First-principles data

Q: What does hybrid DFT (HSE06) give for Ba_Sr (8-fold site) in tetragonal strontium oxyorthosilicate (Sr3SiO5) (I4/mcm, tetragonal) (1/12 substitution)?
A: The theoretical widest gap near the Fermi level is 5.270 eV and the theoretical gap between filled and empty levels is 5.270 eV.

Task: estimate the AM05 result for I_Br in tetragonal BiBrSr4Te2 (I4/mmm, tetragonal) (1/4 substitution).
Answer: theoretical widest gap near the Fermi level 1.018 eV and theoretical gap between filled and empty levels 1.018 eV

Task: estimate the CAM-B3LYP result for Si35C34O (P3).
Answer: theoretical widest gap near the Fermi level 3.092 eV

Q: What does hybrid DFT (HSE06) give for In substituting for Cd in Mg3CdO4 (Cmmm) (1 in 4) (remark: doubtful: the cell isn't fully relaxed)?
A: The theoretical widest gap near the Fermi level is 3.552 eV and the theoretical gap between filled and empty levels is 0.000 eV.

Task: estimate the hybrid DFT (HSE06) result for Al substituting for C in CdCN2 (R-3m) (1 in 16).
Answer: theoretical widest gap near the Fermi level 3.024 eV and theoretical gap between filled and empty levels 0.000 eV

Task: estimate the r2SCAN+D3(BJ) result for InGa6P5As2 (R3m).
Answer: theoretical widest gap near the Fermi level 0.890 eV and theoretical gap between filled and empty levels 0.890 eV

Q: What does hybrid DFT (HSE06) give for orthorhombic Al4BaS7 (Pmn21, orthorhombic)?
A: The theoretical widest gap near the Fermi level is 4.199 eV and the theoretical gap between filled and empty levels is 4.199 eV.

Q: What does DFT (r2SCAN) give for As_O (next to 4 La) in tetragonal La2NbO5 (I4/m, tetragonal) (1/20 substitution)?
A: The theoretical widest gap near the Fermi level is 0.654 eV and the theoretical gap between filled and empty levels is 0.000 eV.

Task: estimate the hybrid DFT (HSE06) result for Au_Cd in monoclinic caesium tetraiodocadmate (P21/m, monoclinic) (1/4 substitution).
Answer: theoretical widest gap near the Fermi level 3.192 eV and theoretical gap between filled and empty levels 0.000 eV

Q: What does HSE12s+SOC give for Sn substituting for Se in alpha-GeSe (Pnma) (1 in 16)?
A: The theoretical widest gap near the Fermi level is 0.287 eV and the theoretical gap between filled and empty levels is 0.287 eV.
Experiment gives undoped GeSe (Pnma) a band gap of 1.0 eV (single crystal, optical absorption).

Task: estimate the PBE0 result for neutral Se_Te (site 4 of 4) in orthorhombic Hg3SeTe4Zn2 (Imm2, orthorhombic) (30-atom host supercell).
Answer: theoretical widest gap near the Fermi level 0.930 eV and theoretical gap between filled and empty levels 0.930 eV

Q: What does HISS give for neutral O_i in tetragonal Bi3CsMg4 (P4/mmm, tetragonal) (32-atom host supercell)?
A: The theoretical widest gap near the Fermi level is 0.725 eV and the theoretical gap between filled and empty levels is 0.725 eV.

Task: estimate the DFT (r2SCAN) result for a neutral Na interstitial in KNaAu2Se2 (Amm2) (24-atom cell).
Answer: theoretical widest gap near the Fermi level 1.070 eV and theoretical gap between filled and empty levels 0.000 eV

Q: What does r2SCAN+D3(BJ) give for Si substituting for Al (site 1 of 2) in YScAlN3 (P3m1) (1 in 8)?
A: The theoretical widest gap near the Fermi level is 0.431 eV and the theoretical gap between filled and empty levels is 0.000 eV.

Q: What does evGW@r2SCAN give for neutral V_Ba (6-fold site) in rhombohedral Ba4BrHN2 (R-3m, rhombohedral) (32-atom host supercell) (remark: doubtful)?
A: The theoretical widest gap near the Fermi level is 1.550 eV and the theoretical gap between filled and empty levels is 1.550 eV.

Q: What does hybrid DFT (HSE06) give for Cd5Hg3Te8 (P-4)?
A: The theoretical widest gap near the Fermi level is 0.879 eV and the theoretical gap between filled and empty levels is 0.879 eV.